DFT results

| compound | space group | case | method | remark | result | experiment |
|---|---|---|---|---|---|---|
| Mg3CdTa2O9 | P3 | - | r2SCAN+rVV10 | - | total magnetic moment per atom 0.0 μ_B/atom | - |
| CaSc2O4 | Fd-3m | - | r2SCAN, of the electrons alone, at long wavelengths | - | index of refraction (n) 1.940; optical anisotropy Δn 0.000 | - |
| ZrCl2 | P63/mmc | temperature: 300 | Boltzmann equation in PET-MAD (on a structure that the potential relaxed and DFT didn't) | - | mean free path above which phonons carry half of the heat at 300 K (Boltzmann transport, machine-learned potential) 69.7 nm | - |
| Cs2PoSe2 | Immm | - | DFT (r2SCAN) | - | E_form -1.0 eV per atom | - |
| Ge3Te2I2 | R-3m | - | r2SCAN+rVV10 | - | V/N 30 Å^3/atom | - |
| ScPt | Cmcm | - | DFT (r2SCAN) | - | V/N 18 Å^3/atom | ScPt (Pm-3m): volume 17.48 Å³/atom (diffraction) |
| Hg6(PF6)Te4F3 | R3 | - | r2SCAN with independent particles and HSE06's gap, where absorption reaches 1 per μm | - | absorption onset (α = 1 μm⁻¹) 3.83 eV | - |
| Pd2Te4Se3 | P3m1 | - | r2SCAN+rVV10 | - | hyperbolic bandwidth 0.00 eV; C* value in CIELAB colour space 1; perceptual lightness L* 87; redness (a*) 1; yellowness (b*) 0.00; minimum plasma energy over polarizations 2.87 eV | - |
| NbBr2F2 | I4/mmm | - | r2SCAN, from the optical spectrum | - | Drude plasma frequency 1.14 eV | - |
| YTi3B2 | P6/mmm | - | DFT (PBEsol) | - | ρ 4.70 g/cc; D(EF) 1.17 per eV per atom | - |
| ZnBe2Cl6 | Ibam | - | r2SCAN+rVV10 | without LO-TO splitting | maximum zone-center phonon frequency (no LO-TO splitting) 671 1/cm | - |
| K2ZnPb | Cmcm | - | r2SCAN+rVV10 | - | E_form -0.2 eV per atom | - |
| AgAuGa2Te4 | I-4 | - | hybrid DFT (HSE06) | - | calculated energy gap 0.7 eV | - |
| Y3O4Br | R-3m | - | DFT (r2SCAN) | - | V/N 17 Å^3/atom | - |
| Lu3GaZr2F20 | C2 | - | DFT (r2SCAN) | - | V/N 15 Å^3/atom | - |
| SrIn2 | P63/mmc | - | r2SCAN+rVV10 | - | total magnetic moment per atom 0.0 μ_B/atom | - |